formula & space group & case & method & remark & result & expt. \\
\hline
B2Cl3I3 & P-6 & at p = 1 GPa & HSE06+D3 & - & wavenumber of the lowest-lying optical phonon at the Brillouin zone centre (negative if imaginary) 33.20 1/cm & - \\
Pd3Ni3GeSi2 & P-6 & - & SevenNet-0 (machine-learned potential) & - & K_0 177 GPa & - \\
YCsS2 & R-3m & - & DD-PBE0 & - & calculated min. direct gap 4.205 eV & - \\
AuRb2Cl & Cmcm & - & PET-OMAD-S (machine-learned potential) & without LO-TO splitting & ω_max(Γ) 142 1/cm & - \\
AgC2SeSO6F6 & P1 & - & HSE06+D3(BJ) & - & formation energy from the elements -1.10 eV atom⁻¹ & - \\
cadmium oxide (CdO) & R3m & - & BEEF-vdW & - & formation energy from the elements -1.07 eV atom⁻¹ & CdO (fcc, Fm-3m): formation enthalpy = -258.2 kJ/mol (298 K) \\
TiV4W & F-43m & -2% biaxial strain in the (001) plane & r2SCAN meta-GGA & - & mean atomic volume 14.1 Å³/atom & - \\
Rb4SeTe & R-3m & -3.6% (11-20) biaxial strain & DFT-LDA & - & mean atomic volume 41.6 Å³/atom & - \\
MnCa3C4 & C2/m & - & r2SCAN meta-GGA & - & wavenumber of the lowest-lying optical phonon at the Brillouin zone centre (negative if imaginary) 61.45 1/cm & - \\
La2SeF2Cl2 & R-3m & - & PET-MAD-S 1.6+D3(BJ) (machine-learned potential) & - & mean atomic volume 22.2 Å³/atom & - \\
rhombohedral barium bismuthate & R-3 & under uniaxial strain of -1.6% in the [0001] direction & optB88-vdW & - & mean atomic volume 17.3 Å³/atom & unstrained BaBiO3 (R-3): volume = 16.52 Å³/atom (diffraction) \\
SnIrHf & F-43m & - & HSE06 hybrid DFT & - & wavenumber of the lowest-lying optical phonon at the Brillouin zone centre (negative if imaginary) 128.7 1/cm & - \\
HfTiGe & Ima2 & - & r2SCAN meta-GGA & - & mean nearest-neighbour (NN) distance of titanium for a coordination number of 15 3.118 Å & - \\
BiLiS2 & R-3m & (0001) biaxial strain, ε_∥ = +1.5%, ε_⊥ = 0 & evGW@r2SCAN & - & calculated min. direct gap 2.209 eV & - \\
Ni2AuSn & Fm-3m & - & r2SCAN meta-GGA & - & calculated bandgap 0.00 eV & - \\
RhRu3 & Pmm2 & - & BLYP & - & electronic density of states near the Fermi level (within about 0.2 eV) 1.034 states/eV per atom; average Fermi velocity 4.547 10⁵ m/s & - \\
CuAuMg2 & P4/mmm & - & DFT-LDA & - & mean atomic volume 15.6 Å³/atom & - \\
Cd3Zn3S2Te4 & P3m1 & +3.38% shear strain between [1-100] and [0001] & PET-OMAD-S (machine-learned potential) & - & E_strain 1.401 meV/atom; shearing stress 0.467 GPa & - \\
GaMoTa & I4mm & - & rSCAN & - & mean atomic volume 16.1 Å³/atom & - \\
HgCu2GeSe2Te2 & Fmm2 & - & DFT (PBEsol) & - & formation energy from the elements -0.14 eV atom⁻¹ & - \\
CaBa3 & P4/mmm & lattice parameters set to Ba3Sr values & DFT (PBEsol) & doubtful & resistivity ρ at 300 K 91.0 μΩ-cm & - \\
ZrN & P-62m & -1.2% biaxial strain in the (0001) plane & PET-OMAD-S (machine-learned potential) & - & E_strain 4.862 meV/atom; mean in-plane stress σ_∥ (positive = tensile) -5.193 GPa & - \\
PdBa2H4 & I4/mmm & - & r2SCAN meta-GGA & doubtful: two programs disagree under PBEsol & hole effective mass m_h* harmonically averaged over directions 1.916 m0 & - \\
Cu2PtNb & P4/mmm & - & SCAN & - & electronic density of states near the Fermi level (within about 0.2 eV) 0.973 states/eV per atom; average Fermi velocity 3.606 10⁵ m/s & - \\